AlBN₂ (R3m) (ε_biax = -2% in the (0001) plane) was studied in SevenNet-l3i5 (machine-learned potential), where its volume equals 8.1 Å³/atom. Within rev-vdW-DF2, Sn₃Si₃C₄Ge₂ (P3m1) is found to have a volume of 16.5 Å³/atom. Experimentally, unstrained GeTe (Fm-3m) has a volume of 27.27 Å³/atom (diffraction). Within PBE, cubic GeTe (ε_biax = +1.5% in the (001) plane) is found to have a volume of 28.5 Å³/atom. BaSrHf2O6 (P4/mmm) was studied in SCAN, where its volume equals 14.0 Å³/atom.